DFT results

With HSE06, we obtain for rubidium samarium scandium telluride (Rb2SmScTe4) (R-3m) (remark: 4f levels left out) a calculated direct band gap of 2.28 eV.
Calculations on sodium silver bismuth telluride (NaAgBi2Te4) (P2/m) with HSE06 yield a calculated direct band gap of 1.37 eV.
With HSE06, we obtain for dicopper oxide (I4/mmm) a calculated direct band gap of 2.77 eV, a calculated density of 5.62 g/cm³ and an energy relative to competing phases of 106 meV per atom. Experimentally, Cu2O (Pn-3m) has a density of 6 g/cm³ (293 to 298 K). Experimentally, Cu2O (cuprite, Pn-3m) has a band gap of 2.17 eV.
With HSE06, we obtain for Li2Cr2Si2O11 (P1) a calculated direct band gap of 4.14 eV.
With HSE06, we obtain for sodium magnesium iron fluoride (Na2MgFeF6) (C2/m) a calculated direct band gap of 3.98 eV.
With HSE06, we obtain for rubidium palladium fluoride (RbPdF3) (R-3m) a calculated direct band gap of 3.90 eV, a calculated density of 4.77 g/cm³ and an energy relative to competing phases of 47 meV per atom. In the lab, RbPdF3 (cubic perovskite, Pm-3m) shows a density of 5.16 g/cm³ (single crystal, pycnometry).
Calculations on Fr2TaOF5 (Cm) with HSE06 yield a calculated direct band gap of 6.80 eV.
Calculations on cerium cadmium vanadium oxide (CeCdV2O8) (I-4m2) with HSE06 yield a calculated direct band gap of 3.26 eV.